Calculated properties

* TiNiSi3 [Cmmm, No. 65], on the lattice of ZrNiSi3: AM05 density of states within about 0.2 eV of the Fermi energy 0.315 states/eV per atom
* Rh4AuMg3 [I41/amd, No. 141]: BEEF-vdW density of states within about 0.4 eV of the Fermi energy 0.867 states/eV per atom
* Zr3Pd4Sb4 [I-42m, No. 121]: hybrid DFT (HSE06) calculated VBM–CBM gap 0.95 eV
* SbNO [I212121, No. 24]: DFT (r2SCAN) V/N 20.0 A^3/atom
* LuF3 [P63/m]: PET-OMat-S+D3(BJ) (machine-learned potential) compression modulus 85 GPa
* Ba4Zr3O10 [I4/mmm, No. 139]: hybrid DFT (HSE06) V/N 15.6 A^3/atom
* ZnSe [P42/mnm], +1.5% biaxial strain in the (100) plane: DFT (r2SCAN) electron effective mass m* 0.14 mₑ [experiment: unstrained ZnSe (F-43m): electron mass 0.16 m_e (zone-centre band edge, estimated for 0 K)]
* TiRu4Al3 [Cmcm]: DFT (r2SCAN) formation energy per atom -0.80 eV per atom
* K2MoF6 [P-3m1, No. 164]: PBEsol+SOC density of states within about 0.2 eV of the Fermi energy 0.814 states/eV per atom, maximum local spin moment 1.663 Bohr magnetons, largest single-atom μ_orb (magnitude) 0.257 Bohr magnetons
* ordered BaAl1.5Ga0.5O4 [P3, No. 143]: HISS calculated VBM–CBM gap 6.26 eV
* YRu3AlBi [P-6m2, No. 187]: PET-OMat-S (machine-learned potential) lowest zone-center optical phonon frequency (negative if imaginary) -72.82 cm-1
* KTaF6 [R-3m]: HSE06+BSE binding energy of the first direct exciton 4.255 eV, optical gap (lowest bright exciton) 4.709 eV, reflectance at 589 nm 4.002 %, optical constant n at 589 nm 1.500
* NdScAs [I4/mmm]: DFT (r2SCAN) (remark: doubtful: the cell isn't fully relaxed) V/N 24.4 A^3/atom
* Ti4Mo3 [C2/m, No. 12]: PET-OMat-S (machine-learned potential) formation energy per atom -0.11 eV per atom
* Zr6O3N [R-3, No. 148]: DFT (PBEsol) density of states within about 0.4 eV of the Fermi energy 0.412 states/eV per atom, energy relative to the R3 ordering 3.489 meV per atom
* ordered Nb2.5Ta0.5W2 [P4/mmm, No. 123]: DFT (r2SCAN) V/N 17.1 A^3/atom
* YScZr6Cu4 [Amm2, No. 38]: SG4 density of states within about 0.4 eV of the Fermi energy 0.931 states/eV per atom
* Mo3VS8 [Pmm2, No. 25]: r2SCAN+rVV10 formation energy per atom -1.07 eV per atom
* FeO (ferrous oxide) [P63/mmc, No. 194]: DFT (PBEsol) (remark: doubtful) D_calc 5.374 g/cm3, lattice parameter a 3.482 Å, average Fe-site bond length (4 nearest neighbors) 2.036 Å [experiment: FeO (wuestite, Fm-3m): density 6 g/cm³]
* Fe8Co4GaGe3 [P-43m, No. 215]: hybrid DFT (HSE06) density of states within about 0.4 eV of the Fermi energy 0.358 states/eV per atom, spin polarization near the Fermi level -31.32 %, maximum local spin moment 3.182 Bohr magnetons
* GeBr3 [R-3, No. 148], on the lattice of SiBr3: PBEsol+D3 calculated VBM–CBM gap 2.19 eV
* BaYLiSSe2 [Cmcm, No. 63]: DFT (r2SCAN) formation energy per atom -2.20 eV per atom
* YLuH2O2S2 [Pm, No. 6], +2.4% biaxial strain in the (001) plane: SCAN V/N 15.3 A^3/atom
* Bi2RuFeO6 [P4/mmm, No. 123], at 10 GPa: DFT (r2SCAN) lattice parameter a 5.492 Å, cell parameter along the c axis 3.845 Å, D_calc 9.606 g/cm3, average nearest-neighbour interatomic distance 2.091 Å, distance from bismuth to the closest atom in its first coordination shell 2.732 Å, maximum first-shell Bi–neighbour separation r_max 2.746 Å
* Ni3Fe [P63/mmc, No. 194]: EAM (force field) compression modulus 241 GPa
* FeCoPI, sheet, +3% biaxial strain in its plane: rSCAN (remark: doubtful) work function Φ 3.21 eV
* CoPd4Sn5 [P4/mmm, No. 123]: DFT (PBEsol) density of states within about 0.2 eV of the Fermi energy 0.580 states/eV per atom
* Ti2Co2Cu2PbAl [P-4m2, No. 115]: SevenNet-l3i5 (machine-learned potential) Voigt–Reuss–Hill shear modulus 32.70 GPa, E_VRH 90.67 GPa, c11 188.7 GPa, c12 74.82 GPa, c13 128.0 GPa, c33 167.4 GPa
* Al6NP4As [P3m1, No. 156], at 2 GPa: M06-SX calculated lowest direct bandgap 1.209 eV, median energy of optical excitations 5.971 eV
* fluorite-type AuIn2: SCAN+rVV10 density of states within about 0.2 eV of the Fermi energy 0.281 states/eV per atom, mean Fermi velocity ⟨v_F⟩ 12.95 10⁵ m/s
* MnNi3 [I4/mmm, No. 139]: DFT (r2SCAN) density of states within about 0.2 eV of the Fermi energy 0.606 states/eV per atom, spin polarization near the Fermi level -59.76 %, maximum local spin moment 3.604 Bohr magnetons [experiment: MnNi3 (alloy, Pm-3m): ordered moment 3.2 μB (for Mn, Neutron diffraction)]
* GeAs4STe6 [P-3m1, No. 164], +1.5% biaxial strain in the (0001) plane: SCAN+rVV10 E_strain 3.574 meV per atom, ⟨σ_∥⟩ (tension positive) 1.459 GPa